Computed values

CdAu2SiS4 in Pmn21, No. 31
functional: vdW-DF2
cell volume per atom: 25.3 Å³ per atom

Si3Ge2Sn in I-4m2, No. 119, at 3 GPa
functional: GFN1-xTB (tight binding)
cell volume per atom: 23.2 Å³ per atom

In2AuPd in P4/mmm, No. 123, at 10 GPa
functional: r2SCAN
cell volume per atom: 17.3 Å³ per atom

thortveitite (Sc2Si2O7) in C2/m
functional: mBEEF
cell volume per atom: 11.7 Å³ per atom
measured: volume 11.47 Å³/atom (diffraction)

BaTiAs2S8 in P-3
functional: HSE06
cell volume per atom: 23.4 Å³ per atom

TaTi2LuO8 in I-4m2, No. 119
functional: r2SCAN
cell volume per atom: 12.2 Å³ per atom

AlNaPH in P63mc, No. 186
functional: optPBE-vdW
cell volume per atom: 17.6 Å³ per atom

Al3Co4W in I4/mmm, No. 139
functional: r2SCAN+rVV10
cell volume per atom: 12.0 Å³ per atom

In2Al2PBi3 in P3m1, No. 156
functional: PET-MAD-S 1.6 (machine-learned potential)
cell volume per atom: 32.0 Å³ per atom

AgNi2Nb in P4/mmm, No. 123
functional: HSE06
cell volume per atom: 14.0 Å³ per atom

In2Tl2BrCl5 in P1, No. 1
functional: PET-OMAD-S (machine-learned potential)
cell volume per atom: 31.6 Å³ per atom

OsSrNa2O6 in Fm-3m, No. 225
functional: MACE-MPA-0 (machine-learned potential)
cell volume per atom: 15.9 Å³ per atom

SrPbTi2O6 in Pmm2
functional: r2SCAN
cell volume per atom: 12.3 Å³ per atom

Al2GaN2P in Cm, No. 8
functional: r2SCAN
cell volume per atom: 13.4 Å³ per atom

ZnMoZrHf in P4mm, No. 99
functional: LDA
cell volume per atom: 17.3 Å³ per atom

AlGa2In3P6 in Pmm2, No. 25
functional: PBEsol
cell volume per atom: 22.7 Å³ per atom

YLuH4 in P4/mmm, 1 + 1 superlattice
functional: HISS+SOC
cell volume per atom: 11.0 Å³ per atom

NbB2 (niobium diboride) in P63/mmc, No. 194
functional: HSE06
cell volume per atom: 9.7 Å³ per atom

In2AgAsS2 in I-4m2, No. 119, at 2 GPa
functional: PBEsol
cell volume per atom: 24.5 Å³ per atom

Pd4NbTi in Pmmm, No. 47
functional: PBEsol
cell volume per atom: 15.0 Å³ per atom

AlZnRh2 in Fm-3m, No. 225
functional: MACE-MPA-0 (machine-learned potential)
cell volume per atom: 13.7 Å³ per atom

ZnHg2SnS4 in I-42m, No. 121
functional: mBEEF
cell volume per atom: 26.1 Å³ per atom

Al3AsSb2 in P-4m2, No. 115
functional: OFR2
cell volume per atom: 26.9 Å³ per atom

Cu4Ag5 in I4/mmm, No. 139
functional: HSE06
cell volume per atom: 15.3 Å³ per atom

SnCsO6I in P312, No. 149
functional: HSE06
cell volume per atom: 18.5 Å³ per atom

CsSnFBr2 in P21/m
functional: HSE03+SOC
cell volume per atom: 33.2 Å³ per atom

Cd3MgS4 in R3m, No. 160
functional: mBEEF
cell volume per atom: 25.0 Å³ per atom

orthorhombic perovskite GaYO3
functional: HSE06
cell volume per atom: 10.9 Å³ per atom

Hg3ZnSe2Te2 in Cmm2, No. 35
functional: PET-OMAD-S (machine-learned potential)
cell volume per atom: 29.9 Å³ per atom

Mo2Ge3 in I4/mmm, No. 139
functional: PET-OMat-S (machine-learned potential)
cell volume per atom: 15.4 Å³ per atom

ZnKP in P63/mmc, No. 194
functional: WC
cell volume per atom: 23.7 Å³ per atom
measured: volume 24.48 Å³/atom (diffraction)

IrAlLi2O4 in P2/m, No. 10, +1% biaxial strain in the (100) plane
functional: r2SCAN+SOC
cell volume per atom: 9.1 Å³ per atom